DFT results

Crystal, Space group, Case, Method, Remark, Result, observed
Sr5Zr3Si8, C2, -, vdW-DF-cx, -, density of states within about 0.4 eV of the Fermi energy 0.665 states/eV per atom, -
rhombohedral ordered In0.5Ga0.5N, "R-3m, No. 166", -, GGA-PBEsol, without LO-TO splitting, highest Γ-point phonon frequency 562 cm^-1, -
tetragonal ordered RuGe0.5Si0.5, "P4/mmm, No. 123", at a pressure of 8 GPa, LDA (VWN), doubtful, density of states within about 0.2 eV of the Fermi energy 0.144 states/eV per atom, -
hexagonal C2 Hf1 Si1, "P63mc, No. 186", +1.6% isotropic strain within the (0001) plane, GGA-PBEsol, -, lowest zone-centre optic mode frequency (negative when imaginary) 53.78 cm^-1, -
Co3NiSi8, Pmmm, -, MACE-MPA-0 (machine-learned potential), -, average volume per atom 13.0 Å³ per atom, -
hexagonal As1 B1, "P63/mmc, No. 194", +1% isotropic strain within the (0001) plane, GFN1-xTB (tight binding), -, lowest zone-centre optic mode frequency (negative when imaginary) -187.9 cm^-1, -
2H delafossite CuInO2, -, "-3.6% (0001) biaxial strain, out-of-plane dimension fixed", r2SCAN+rVV10, -, theoretical minimum direct band gap 1.453 eV, -
γ′-NbCo3, -, at a pressure of 7.5 GPa, PET-OMAD-S (machine-learned potential), -, incompressibility 284 GPa, -
6H-ZnS, "P63mc, No. 186", -4.5% isotropic strain within the (0001) plane, PET-OMat-S (machine-learned potential), -, average volume per atom 18.9 Å³ per atom, "unstrained ZnS (8-layer polytype, P63mc): volume 19.71 Å³/atom (diffraction)"
orthorhombic ordered Ge0.5Si0.5O2, "Cmmm, No. 65", +1.12% [001]/[100] shear strain, GGA-PBE, without LO-TO splitting, highest Γ-point phonon frequency 852 cm^-1, -
rhombohedral Mn3 Ru4, "R3, No. 146", at a pressure of 10 GPa, GGA-PBE, -, density of states within about 0.2 eV of the Fermi energy 1.215 states/eV per atom; spin polarization P close to the Fermi level 3.45 %; max. atomic spin moment ms 1.333 Bohr magnetons, -
tetragonal Ca2 Cu1 Fe1 O4, "P4/mmm, No. 123", "+3.6% (001) biaxial strain, out-of-plane dimension fixed", rigid-ion Morse (force field), doubtful: it relaxed to a cell whose proportions differ from the given one's by over 8%, energy relative to the unstrained structure 42.19 meV/atom; mean in-plane stress σ∥ (positive = tensile) 15.20 GPa, -
trigonal ordered In0.625Ga0.375Se, "P3m1, No. 156", -, rev-vdW-DF2, -, ΔEf -0.49 eV/atom, -
orthorhombic O6 Pb2 Sn1 Ti1, "Pmm2, No. 25", -, SevenNet-l3i5 (machine-learned potential), without LO-TO splitting, highest Γ-point phonon frequency 669 cm^-1, -
rhombohedral Co3 Ru1, "R-3m, No. 166", -1% isotropic strain within the (0001) plane, optB88-vdW, -, total magnetic moment per atom 0.97 μB/atom, -
CoPtCu, P3m1, -, GGA-PBEsol, -, ΔEf 0.04 eV/atom, -
WTaS3Se, P3m1, -, LDA+SOC, doubtful: it includes the strain energy of another functional's geometry, ΔEf -0.97 eV/atom, -
orthorhombic Au2 Eu1 Rh1 Si2, "Cmmm, No. 65", -, PBE+U, -, total magnetic moment per atom 1.19 μB/atom, -
orthorhombic Au1 Cu4 Pd3, "Pmm2, No. 25", under uniaxial strain of -3% in the [001] direction, GGA-PBEsol, -, energy relative to the unstrained structure 7.219 meV/atom, -
monoclinic Mo3 Re1 S6 Se2, "Cm, No. 8", +1.5% [100]/[010] shear strain, GFN1-xTB (tight binding), -, theoretical energy gap 0.00 eV, -
tetragonal Br4 Cu5 F1, "I4/mmm, No. 139", -, GGA-PBE, doubtful, density of states within about 0.2 eV of the Fermi energy 0.056 states/eV per atom, -
cubic Ba1 Se1, "Fm-3m, No. 225", keeping the SrSe lattice, LDA, -, "relative permittivity εr (electronic contribution, averaged over directions) 6.612; polarization-averaged long-wavelength refractive index 2.571; extraordinary minus ordinary refractive index 0.000", "unstrained Ba1 Se1 (cubic, Fm-3m): refractive index 2.268 (at 589 nm, 298 K); unstrained Ba1 Se1 (rock-salt, Fm-3m): electronic permittivity 4.97"
HfTiC2, Pmmn, +1.5% biaxial strain in the (010) plane, SevenNet-l3i5 (machine-learned potential), -, average volume per atom 11.7 Å³ per atom, -
TaNb3N4, C2/m, at 2.5 GPa, GGA-PBEsol, -, density of states within about 0.2 eV of the Fermi energy 0.423 states/eV per atom, -
Fe, I4/mmm, +1.6% uniaxial strain along [100], LDA, -, total magnetic moment per atom 0.00 μB/atom, "Fe (bct, I4/mmm): saturation moment per atom 2.2 μB (40 K, 0.8 nm film on MgO(001), Au capped, polarised neutron reflection)"
trigonal Ba1 O6 Sb2, "P-31m, No. 162", +2.4% isotropic strain within the (0001) plane, GW (G0W0 from PBE), -, theoretical minimum direct band gap 4.270 eV, -
Si5GeN8, Pm, -1.2% uniaxial strain along [010], LDA, -, harmonic mean of the directional hole effective masses 1.087 m_0, -
TaWS4, P-3m1, -, r2SCAN+D3(BJ), -, ΔEf -1.10 eV/atom, -
orthorhombic ordered Sn0.5Si0.5O2, "Cmmm, No. 65", -3% isotropic strain within the (100) plane, MACE-MPA-0 (machine-learned potential), -, average volume per atom 9.8 Å³ per atom, -
CdI2-type NiO2, -, -1.5% isotropic strain within the (0001) plane, LDA, -, average volume per atom 8.9 Å³ per atom, -
orthorhombic Ir1 Ni1 Pt1 Ru1, "Pmmm, No. 47", -, GGA-PBEsol, -, D_calc 17.08 g cm⁻³; mean distance to the closest neighbouring atom 2.652 Å; cell parameter a 3.741 Å; lattice parameter b 3.759 Å; unit cell dimension c 3.782 Å; avg. NN distance at the Ir site (12 neighbors) 2.659 Å, -
trigonal Ag3 Au1 I4, "P3m1, No. 156", -1% isotropic strain within the (0001) plane, PBE+D3(BJ), -, perpendicular strain ε⊥ along the (0001) normal 0.697 %, -